Computed values

Q: What does HSEsol give for Ta12AlBi3O36 in Cm, monoclinic?
A: The volume is 12.9 Å^3/atom.

Q: What does DFT (r2SCAN) give for Mn3Co4Ge in I4/mmm?
A: The volume is 11.5 Å^3/atom.

Task: estimate the r²SCAN+U result for lithium zinc vanadate (LiZnVO4) in R3, rhombohedral.
Answer: volume 13.0 Å^3/atom

Task: estimate the hybrid DFT (HSE06) result for BaSiN2 in Cmce, orthorhombic.
Answer: volume 15.2 Å^3/atom
Experimentally, BaSiN2 (Cmce) has a volume of 15.09 Å³/atom (150 K, diffraction).

Q: What does DFT (r2SCAN) give for NiSi3P4 in I-42m?
A: The volume is 17.3 Å^3/atom.
Experiment gives it a volume of 17.22 Å³/atom (diffraction).

Task: estimate the DFT (r2SCAN) result for Nb4N3 in P-31m, trigonal.
Answer: volume 12.1 Å^3/atom

Task: estimate the r²SCANh result for Zn15BeTi16O48 in R3.
Answer: volume 10.1 Å^3/atom

Q: What does hybrid DFT (HSE06) give for Sr3In2(PO4)4 in P21/c?
A: The volume is 13.8 Å^3/atom.